Al2 Mg1 O6 Zr1 (space group R32, #155) (at 6 GPa) was studied in PET-OMat-S (machine-learned potential), where its volume per atom equals 9.4 Å^3/atom.
barium diselenide (BaSe2) (space group I4/mmm, #139) was studied in PBE+D3(BJ), where its volume per atom equals 31.9 Å^3/atom. In experiments on BaSe2 (C2/c), the volume is 33.10 Å³/atom (diffraction).
anti-Ruddlesden-Popper Ba4Sb2O (space group I4/mmm, #139) (+3% uniaxial strain along [110]) was studied in PBE+D3(BJ), where its volume per atom equals 36.0 Å^3/atom. Experiment gives unstrained Ba4Sb2O (I4/mmm) a volume of 33.55 Å³/atom (diffraction).
Co1 Rh1 (space group P-6m2, #187) was studied in PET-OMat-S (machine-learned potential), where its volume per atom equals 12.7 Å^3/atom.
Within Stillinger-Weber (force field), Cd1 Hg1 Se4 Zn2 (space group P3m1, #156) (+2% biaxial strain in the (11-20) plane) is found to have a volume per atom of 25.8 Å^3/atom.
Within PBE, ε-triiron nitride is found to have a volume per atom of 10.2 Å^3/atom. In the lab, it shows a volume of 10.58 Å³/atom (diffraction).
Within PBE, Pb2ZrHfO6 (space group Pmm2) is found to have a volume per atom of 14.7 Å^3/atom.
Within PBEsol, Al3 Ga2 In1 P6 (space group Cm, #8) is found to have a volume per atom of 21.1 Å^3/atom.
zinc chromite (ZnCr2O4) (space group Fd-3m, #227) (-1.2% biaxial strain in the (001) plane) was studied in r²SCAN (remark: not the ground state), where its volume per atom equals 10.2 Å^3/atom. In experiments on unstrained ZnCr2O4 (Fd-3m), the volume is 10.32 Å³/atom (298 K, diffraction).
beta-TeVO4 (space group P21/c) was studied in PBE+U, where its volume per atom equals 13.3 Å^3/atom. Experiment gives it a volume of 13.41 Å³/atom (diffraction).
Within bond-order (force field), zinc-blende gallium arsenide (-1.5% biaxial strain in the (001) plane) is found to have a volume per atom of 22.3 Å^3/atom. Measurements on unstrained GaAs (F-43m) find a volume of 22.59 Å³/atom (diffraction).
Within AM05, cubic perovskite AlBiO3 (space group Pm-3m) is found to have a volume per atom of 10.5 Å^3/atom.
Within LDA, C3 Ge5 (space group P-43m, #215) (+2% uniaxial strain along [001]) is found to have a volume per atom of 13.9 Å^3/atom.
NaCl-type barium telluride was studied in r²SCAN, where its volume per atom equals 44.3 Å^3/atom. As measured, it has a volume of 42.62 Å³/atom (diffraction).
paraelectric lead bismuth niobate (at 8 GPa) was studied in PET-OMAD-S+D3(BJ) (machine-learned potential), where its volume per atom equals 12.3 Å^3/atom. Experiment gives PbBi2Nb2O9 (I4/mmm) at ambient pressure a volume of 13.78 Å³/atom (diffraction).
Within PBEsol, HfTi3N4 (space group R-3m) (-1% uniaxial strain along [0001]) is found to have a volume per atom of 9.8 Å^3/atom.
diamond cubic silicon (space group Fd-3m, #227) was studied in r²SCAN, where its volume per atom equals 20.2 Å^3/atom. Experiment gives it a volume of 20.02 Å³/atom (298 K, diffraction).
Within GFN1-xTB (tight binding), Al1 Ga2 In3 N6 (space group Cm, #8) is found to have a volume per atom of 14.8 Å^3/atom.
Within PET-OMat-S (machine-learned potential), Hf2 V1 (space group P-3m1, #164) is found to have a volume per atom of 19.7 Å^3/atom.
Within PET-OMat-S (machine-learned potential), Nb1 Sn2 Te6 (space group C2/m, #12) is found to have a volume per atom of 31.4 Å^3/atom.
Within PBE+D3(BJ), Ga1 Sb1 Se2 Te1 (space group Cm, #8) is found to have a volume per atom of 25.3 Å^3/atom.
Within PBEsol, Ga2AlAs3 (space group P-4m2) (+4.5% biaxial strain in the (110) plane) is found to have a volume per atom of 24.0 Å^3/atom.
Ge1 Pb1 S1 Se1 (space group Pmn21, #31) was studied in LDA, where its volume per atom equals 23.1 Å^3/atom.
Within PBEsol, Cu1 H3 K1 (space group I4/mcm, #140) (+1.2% uniaxial strain along [110]) is found to have a volume per atom of 11.1 Å^3/atom.
Al4 P1 Sb3 (space group P-43m, #215) (+3% uniaxial strain along [111]) was studied in MACE-MPA-0 (machine-learned potential), where its volume per atom equals 27.6 Å^3/atom.
In2 P1 Sb1 (space group R3m, #160) was studied in MACE-MPA-0 (machine-learned potential), where its volume per atom equals 31.2 Å^3/atom.
Within r²SCAN, Ba1 Ca1 Hf2 O6 (space group P4/mmm, #123) is found to have a volume per atom of 14.1 Å^3/atom.
Within PBE, Co1 Mo1 Si1 (space group F-43m, #216) is found to have a volume per atom of 14.2 Å^3/atom.
Within r2SCAN+D3(BJ), Au1 Bi1 Cl4 (space group Cmmm, #65) (at 6 GPa) is found to have a volume per atom of 25.1 Å^3/atom.
Within PET-OMat-S (machine-learned potential), C2 Cr1 Ti1 (space group R-3m, #166) (+1% biaxial strain in the (0001) plane) is found to have a volume per atom of 9.4 Å^3/atom.
Within PBEsol, Cl6 Nb1 Zr1 (space group Fm-3m, #225) is found to have a volume per atom of 29.1 Å^3/atom.
Al3 Ni5 Zn2 (space group P4/mmm, #123) was studied in PBE, where its volume per atom equals 12.1 Å^3/atom.